DFT results

BeHgZnTe3 (Imm2); PET-OMAD-S (machine-learned potential); volume 28 Å³/atom
As2In5NP2 (R3m), at p = 3 GPa; PET-MAD-S 1.6+D3(BJ) (machine-learned potential); lowest optical phonon at the zone centre (negative if imaginary) 29.49 cm⁻¹
Au3In4 (Cmmm); PET-OMAD-S (machine-learned potential) (remark: doubtful: it relaxed to a cell whose proportions differ from the given one's by over 8%); energy of formation -0.1 eV/atom
ScLiSSe (R3m); GAM; energy of formation -1.3 eV/atom
BrCs2F5KMo (I4mm); PBEsol+DMFT; largest lasting moment of a d shell in the paramagnet 2.860 μB; largest instantaneous moment of a d shell 2.969 μB
Ni2Pt7 (P-31m), at p = 5 GPa; PBEsol+SOC; net moment 0.3 μB/atom
tetragonal AgCl2Cs; DFT-PBEsol (remark: without LO-TO splitting); top optical phonon 228 cm-1
cubic double perovskite strontium aluminum tantalate, at p = 5 GPa; DFT-PBEsol; Poisson's ratio (Hill average) 0.248; longitudinal speed of sound in a polycrystal 7.316 km/s; transverse speed of sound in a polycrystal 4.236 km/s; elastic Debye temperature 620.8 K
MoNV2 (C2/m); WC; calculated band gap 0.0 eV
SrCaTe2 (R3m); DFT-HSE06; calculated band gap 2.5 eV
Ba3BrCl5 (Amm2); r2SCAN+D3(BJ)-ATM; static permittivity 11
MgMnCo2 (P4/mmm), -2.25% biaxial strain in the (001) plane, other dimensions held; HSE03 (remark: doubtful: it relaxed to a cell whose proportions differ from the given one's by over 8%; without LO-TO splitting); top optical phonon 266 cm-1
AuGa4InY (P4/mmm); AM05+SOC; density of states within about 0.2 eV of the Fermi level 0.417 states/eV per atom
STeV (P-6m2); rVV10; density of states within about 0.2 eV of the Fermi level 0.752 states/eV per atom; spin polarisation near the Fermi level -36.40 %; shear modulus (Hill average) 14.03 GPa; Young's modulus (Hill average) 37.68 GPa; elastic constant C11 77.04 GPa; elastic constant C12 53.59 GPa
HfS6TiZr (Cm); rVV10; volume 22 Å³/atom
HZnOF (Pnma), +3% shear strain between [100] and [010]; HSE06+BSE; refractive index at 589 nm with excitons 1.723
BaCdH2O2F2 (Pm); mTASK; hole mass (harmonic mean over directions) 2.552 m_e
K2Pb2Se3 (C2/m); DD-PBE0; calculated smallest direct gap 2.158 eV
WRu2Zn (P4/mmm); PET-OMat-S (machine-learned potential); volume 14 Å³/atom
Al2Bi3GaH3Rb3 (R3), ε = +3% along [1-100], all other strain components zero; GW (G0W0@r2SCAN); calculated band gap 0.8 eV
ordered Sn0.5Ge0.5S0.25Se0.75 (Pm), +3% equibiaxial strain in (001), other strain components zero; rVV10; lowest optical phonon at the zone centre (negative if imaginary) 24.30 cm⁻¹
hcp gold; DFT-HSE06; density of states within about 0.2 eV of the Fermi level 0.247 states/eV per atom; mean Fermi velocity 15.53 10⁵ m/s
O8Sc4Sn (C2/m), same cell size and shape as Ga4SnO8; DFT-PBEsol; static permittivity 14
CsF6Fe (R-3m); DFT-r2SCAN (remark: doubtful); mean electron mass 6.67 m_e
PbCu2O2 (I41/amd); DFT-r2SCAN; volume 15 Å³/atom; vs experiment: PbCu2O2 (C2/c): volume = 15.08 Å³/atom (diffraction)
HgZn2S3 (P63mc); DFT-r2SCAN (remark: doubtful); lattice thermal conductivity along the c axis at 300 K 1.370 W/(m K)
BiCuO2 (P63/mmc); DFT-r2SCAN; hole mass (harmonic mean over directions) 1.514 m_e
AlCu2Ti (Fm-3m), +0.8% isotropic strain within the (001) plane; DFT-HSE06; volume 14 Å³/atom; vs experiment: unstrained AlCu2Ti (Fm-3m): volume = 13.66 Å³/atom (diffraction)
Zn2SiO4 (zinc silicate) (I-42d); DD-r2SCANH; calculated band gap 6.4 eV; vs experiment: Zn2SiO4 (willemite, R-3): band gap = 5.4 eV
BaMg3O4 (Cmmm); PBEsol+D3(BJ); lowest optical phonon at the zone centre (negative if imaginary) -58.16 cm⁻¹
defect stannite zinc gallium selenide (I-42m); DFT-HSE06; calculated band gap 2.1 eV; vs experiment: band gap = 2.44 eV (defective stannite, single crystal, 0 K, temperature-dependent optical absorption)
CsIO6Ti (P312), -2% isotropic strain within the (0001) plane; DFT-r2SCAN; lattice constant a 5.082 Å; lattice constant c 6.864 Å; density 4.367 g/cm³; mean distance to the nearest neighbour 2.017 Å; shortest distance from Ti to its first shell of neighbours 1.955 Å; longest distance from Ti to its first shell of neighbours 1.955 Å